DFT results

GGA-PBE gives strontium aluminum zirconium oxide (SrAl2ZrO6) (Imm2) (-0.8% biaxial strain parallel to (001)) a theoretical band gap of 3.47 eV.

GGA-PBEsol gives a two-dimensional crystal of platinum zirconium selenide (PtZrSe4) (remark: doubtful: the gap is so narrow that the bands may be crossed or inverted) a theoretical band gap of 0.07 eV.

HSE predicts that Ge2O10Sn3 (Cmmm) has a theoretical band gap of 2.45 eV.

DFT-LDA gives rock-salt rubidium hydride (Fm-3m) (biaxially strained by -3% in the (001) plane, cell otherwise fixed) a theoretical band gap of 2.42 eV. Measurements on unstrained RbH (Fm-3m) find a band gap of 4.91 eV (powder, optical transmission).

HSE06@PBE gives GeO6Zr2 (C222) a theoretical band gap of 6.18 eV.

GGA-PBEsol gives chromium molybdenum nitride (CrMoN2) (P3m1) a theoretical band gap of 0.00 eV.

WC predicts that Al2PAs (R3m) (+3.6% biaxial strain in the (0001) plane) has a theoretical band gap of 1.17 eV.

GGA-PBE predicts that intermetallic In5GaBi6 (P-4m2) (+1.5% biaxial strain parallel to (100)) has a theoretical band gap of 0.00 eV.

GGA-PBE predicts that hafnium niobium silicide (HfNb3Si4) (Pmmm) (pressurized to 16 GPa) has a theoretical band gap of 0.00 eV.

DFT-LDA predicts that Li2NbO6Sb (R3) (R3 ordered phase, 77% dissimilar pairs) has a theoretical band gap of 2.84 eV.

HSE predicts that lithium manganese arsenate (Pnma) (uniaxially strained by +1% along [001]) (remark: not the ground state) has a theoretical band gap of 2.94 eV.

HSE06@PBE predicts that a two-dimensional crystal of Ga4S3Se has a theoretical band gap of 3.12 eV.

HSE06@PBE predicts that cadmium zinc sulfide (CdZnS2) (R3m) has a theoretical band gap of 2.37 eV.

r²SCAN gives chromium nickel selenide (CrNiSe2) (P-3m1) (pressurized to 7.5 GPa) a theoretical band gap of 0.00 eV.

PW91 gives InAlPSb (P3m1) (remark: doubtful: the gap is so narrow that the bands may be crossed or inverted) a theoretical band gap of 0.09 eV.

B3LYP+D3(BJ) predicts that lithium palladium oxide (Li2PdO2) (Immm) (+3% biaxial strain parallel to (100)) has a theoretical band gap of 3.35 eV.